Lu-Rh-Zn compound LuRhZn2 in Fm-3m by r2SCAN+rVV10 -> volume 15.9 Å³/atom
CsTlI3 (cesium thallium iodide) in Cm by r2SCAN -> volume 50.2 Å³/atom
KBa4Zn2Al3Bi in P-6m2 by PBEsol -> volume 30.5 Å³/atom
SnS (tin sulfide) in P213 by r2SCAN -> volume 27.6 Å³/atom [experiment: SnS (Pnma): volume = 24.31 Å³/atom (diffraction)]
Li2Mg2In3P5 in I-4m2 by r2SCAN+rVV10 -> volume 21.7 Å³/atom
Ba2MgMoO6 (barium magnesium molybdenum oxide) in Fm-3m by r2SCAN+rVV10 -> volume 13.1 Å³/atom
Ti2NH in P21/m by PBEsol -> volume 9.4 Å³/atom
BiTh2AsN2 in P-4m2 by r2SCAN+rVV10 -> volume 22.7 Å³/atom
YC (yttrium carbide) in C2/m by r2SCAN+rVV10 -> volume 19.5 Å³/atom
Th2RhIrP2 in Imm2 by r2SCAN -> volume 20.0 Å³/atom
KPO2Br2 in C2/c by r2SCAN+rVV10 -> volume 24.7 Å³/atom
Ba3Bi2ThO9 (barium bismuth thorium oxide) in Cc, non-spin-polarized by r2SCAN -> volume 17.2 Å³/atom